Calculated properties

formula  symmetry  case  measured  functional  result
MgFeF4  Cmmm  (010) surface, 6.8 Å film  -  PBEsol  surface energy 0.57 J m-2
beta-GaSe  P63/mmc  2D sheet, 3 layers  GaSe (phase not stated): ionisation energy = 5.4 eV  rev-vdW-DF2  ionization energy 5.51 eV
MoSiC2  P3m1  (11-20) face, 7.8 Å film  -  vdW-DF  density of states N(E) averaged over approximately EF ± 0.2 eV 0.528 states/eV per atom
γ-Y2Si2O7  P21/c  (010) surface, 16.2 Å film  -  r2SCAN  conduction band minimum below the vacuum level 1.91 eV
As2Se3  P21/c  -  As2Se3 (phase not stated): smallest direct gap = 2.0 eV (single crystal, 300 K, optical absorption)  HSEsol  calculated direct band gap 1.796 eV
wurtzite ZnTe  P63mc  (11-20) face, 6.5 Å film  ZnTe (F-43m): surface energy = 0.56 J/m² ((110) face, fracture energy, fracture experiments)  PBE  surface energy 0.22 J m-2
BeZn3S4  P-43m  -  -  HSE06  calculated energy band gap 3.90 eV
NaCl-type CsCl  -  -  CsCl (Pm-3m): band gap = 8.3 eV  PBE+D3+SOC  calculated energy band gap 4.77 eV